Computed values

| compound | space group | case | functional | remark | calculated E<sub>gap</sub> [eV] | expt. |
|---|---|---|---|---|---|---|
| hexagonal CsBrF<sub>2</sub> | P6<sub>3</sub>/mmc, no. 194 | - | BLYP | doubtful: it relaxed to a cell whose proportions differ from the given one's by over 8% | 2.60 | - |
| hexagonal InCdSb | P6<sub>3</sub>mc, no. 186 | - | DFT-LDA | - | 0.00 | - |
| YSc2GaN4 | Pmmm | - | HSE06 hybrid DFT | - | 1.61 | - |
| trigonal PtNiCuAl<sub>3</sub> | P3m1, no. 156 | uniaxial strain ε = -2.4% along [1-100] | HSE06 hybrid DFT | - | 0.00 | - |
| monoclinic Hg<sub>3</sub>Zn<sub>3</sub>Se<sub>2</sub>S<sub>2</sub>Te<sub>2</sub> | Cm, no. 8 | - | HSE06 hybrid DFT | - | 0.88 | - |
| trigonal SnSSe | P-3m1, no. 164 | - | r2SCAN meta-GGA | - | 1.22 | SnSSe (alloy, P-3m1): band gap = 1.59 eV (nanostructure, diffuse reflectance) |
| trigonal Zr<sub>3</sub>SeTe<sub>5</sub> | P3m1, no. 156 | +0.8% equibiaxial strain in (0001) | r2SCAN+D3(BJ) | - | 0.00 | - |
| PtZn3 | Pmm2 | - | HSE06 hybrid DFT | - | 0.00 | - |
| akimotoite (MgSiO<sub>3</sub>) | R-3, no. 148 | under +2.25% shear between [11-20] and [0001] | DD-RSH-CAM | - | 10.39 | unstrained MgSiO3 (enstatite, Pbca): band gap = 8.8 eV (300 K, normal-incidence specular reflectance) |
| D03-ordered Fe<sub>3</sub>Al | - | +3.6% equibiaxial strain in (111) | DFT (PBEsol) | - | 0.00 | unstrained Fe3Al (Fm-3m): band gap = 0 eV (metallic, no gap) |
| trigonal NaCaLaF<sub>6</sub> | P3, no. 143 | (0001) plane strained biaxially by -3%, remaining dimensions unchanged | HSE06 hybrid DFT | - | 9.96 | - |
| chalcopyrite CuGaSe<sub>2</sub> | - | - | r2SCANh | - | 1.21 | band gap = 1.67 eV (chalcopyrite, direct) |
| rhombohedral CaIn<sub>2</sub>SnO<sub>6</sub> | R3, no. 146 | under an applied pressure of 9 GPa | optB88-vdW | - | 2.18 | - |
| trigonal ZrTiPtSe<sub>6</sub> | P3m1, no. 156 | - | HSE06+D3(BJ) | - | 0.00 | - |
| chalcopyrite MgSnP<sub>2</sub> | - | uniaxial strain ε = +2.4% along [110] | DFT (PBEsol) | - | 1.17 | - |
| Cu2CdSnSeTe3 | Cm | +3% uniaxial strain along [010], other dimensions held | HSE06 hybrid DFT | - | 0.56 | - |